DFT results

Ag₂Cl₃Na (I4/mmm), (110)-oriented surface, d_slab = 11.0 Å; r²SCAN; surface energy per unit area 0.21 J/m^2
CFLaN₂ (Cmcm); LDA (remark: doubtful: it includes the strain energy of another functional's geometry); E_form -1.92 eV per atom
Ni₂U (P6₃/mmc), (10-10)-oriented surface, d_slab = 4.2 Å; r²SCAN; net spin moment 0.86 μB per atom
AuBaSn₃ (I4mm); mTASK; density of states N(E) averaged over approximately EF ± 0.4 eV 0.248 states/eV per atom
Al4TiGeO10 (Amm2), Se substituting for O (next to 2 Al and 1 Ti), 1 in 30; HSE06; lattice constant a 9.981 Å; length of lattice vector b 3.464 Å; lattice parameter c 9.681 Å; average nearest-neighbor distance at the 3-coordinate dopant site 2.358 Å; relative change in volume per atom 4.865 %
Al₄Ge₂RhY₂ (I4/mmm), (100)-oriented surface, d_slab = 4.2 Å; GGA-PBEsol; surface energy per unit area 1.49 J/m^2
FeCr2Se4 (C2/m), (110) surface, 17.0 Å film; GGA-PBEsol; net spin moment 0.97 μB per atom
Ca8BiAs3O2 (Amm2); HSE06 (remark: doubtful: it includes the strain energy of another functional's geometry); energy of mixing ΔE_mix (reference states: Ca₄Bi₂O and Ca₄As₂O, both in space group I4/mmm) 10.98 meV/atom
Bi₃O₂Sr₇ (I4/mmm), Bi_Sr× defect (site 3 of 3), supercell of 24 atoms; MGGAC; density of states N(E) averaged over approximately EF ± 0.4 eV 0.156 states/eV per atom
N₁₂P₆SeZn₄ (I-43m), O_N defect, on 1 of 24 sublattice sites; HSE06; calculated largest energy gap near the Fermi level 5.396 eV; calculated ε(lowest unoccupied) − ε(highest occupied) 0.000 eV
CuNi₃Sn₃ (Cm), (010)-oriented surface, d_slab = 6.1 Å; LDA; density of states N(E) averaged over approximately EF ± 0.2 eV 0.631 states/eV per atom
AlCoTi (P6₃/mmc), (10-10)-oriented surface, d_slab = 10.8 Å; SG4; calculated electronic band gap 0.00 eV
MnNi2Al4 (R-3m); LDA; density of states N(E) averaged over approximately EF ± 0.4 eV 0.588 states/eV per atom; spin polarization ratio near the Fermi energy -50.04 %; largest local spin magnetic moment μ_spin 1.861 Bohr magnetons
Ni₃Sb₂Sn₂ (P1), V_Ni× defect (next to 2 Ni, 3 Sb and 3 Sn), relative to the pure elements, supercell of 35 atoms; r²SCAN; defect formation energy 0.75 eV
Mg3Y2Cu (P63/mmc), (10-10) surface, 15.2 Å film; HSE06 (remark: doubtful: it includes the strain energy of another functional's geometry); surface energy per unit area 0.91 J/m^2
HP-clinoenstatite magnesium metasilicate, As_Si defect, on 1 of 8 sublattice sites; GGA-PBEsol; calculated largest energy gap near the Fermi level 2.410 eV; calculated ε(lowest unoccupied) − ε(highest occupied) 0.470 eV [lab value: undoped MgSiO3 (enstatite, Pbca): band gap 8.8 eV (300 K, normal-incidence specular reflectance)]
Al₃GaLa (I4mm), (100)-oriented surface, d_slab = 10.6 Å; LDA (remark: doubtful); density of states N(E) averaged over approximately EF ± 0.2 eV 0.503 states/eV per atom
Nb4WC2N3 (P-6m2), Bi substituting for W, 1 in 4; r²SCAN; substitution energy E_sub 6.54 eV
Hf₄NiSn (P4/mcc); rev-vdW-DF2; density of states N(E) averaged over approximately EF ± 0.4 eV 1.076 states/eV per atom
Mo₄Ta₄W₃ (C2/m); LDA; calculated electronic band gap 0.00 eV
CdO₃Zn₂ (Cc), (010)-oriented surface, d_slab = 15.1 Å; r2SCAN+D4; surface energy per unit area 1.20 J/m^2
Al₄CoNiRu₂ (I4/mmm); GGA-PBEsol; E_form -0.65 eV per atom
CoIr₂Ni₃Pd₂Si₄ (Fmm2); r2SCAN+rVV10; volume 12.2 Å3/atom
HfAgZn (I4mm), neutral H interstitial, 27-atom cell; GGA-PBEsol; maximum displacement of a host atom from its unrelaxed position 0.154 Å
nickel disulfide, Pt_Ni defect in a sheet, on 1 of 8 sublattice sites; r²SCAN; lattice constant a 5.211 Å; length of lattice vector b 5.327 Å; out-of-plane distance between the outermost atoms 1.378 Å; average nearest-neighbor distance at the 4-coordinate dopant site 2.289 Å; ΔA_atom/A_atom 1.225 %
V8Co (I4/mmm), (110) surface, 18.5 Å film; LDA; density of states N(E) averaged over approximately EF ± 0.2 eV 1.185 states/eV per atom
lapieite (CuNiS₃Sb), (001)-oriented surface, d_slab = 12.1 Å; HSE06; calculated electronic band gap 1.75 eV
Mg2TiIr5B2 (P4/mbm), Nb substituting for Ti, 1 in 4; GGA-PBEsol; density of states N(E) averaged over approximately EF ± 0.4 eV 0.214 states/eV per atom
CaSc₄Zn₅ (P4/mmm), (101)-oriented surface, d_slab = 9.9 Å; r2SCAN+D3(BJ); work function 3.48 eV
triiron aluminide, (10-10)-oriented film, t_film ≈ 9 Å, surface ∥ parent {10-10}_hex, Ni replacing the outermost Fe; r²SCAN; work function 4.69 eV
orthorhombic AgCNS (Pnnm), Se_Ag defect, on 1 of 8 sublattice sites; HSE06; calculated largest energy gap near the Fermi level 2.680 eV; calculated ε(lowest unoccupied) − ε(highest occupied) 0.732 eV; total spin moment per cell 1 Bohr magnetons [lab value: AgCNS (C2/c): band gap 3.4 eV (powder, nanostructure, diffuse reflectance)]
Fe₆Ge₆Mn (P6/mmm), Ga_Ge defect (site 1 of 3), doped with 16.7% gallium; GGA-PBEsol; density of states N(E) averaged over approximately EF ± 0.4 eV 0.808 states/eV per atom; spin polarization ratio near the Fermi energy -43.89 %; total spin moment per cell 12.8 Bohr magnetons; largest local spin magnetic moment μ_spin 3.657 Bohr magnetons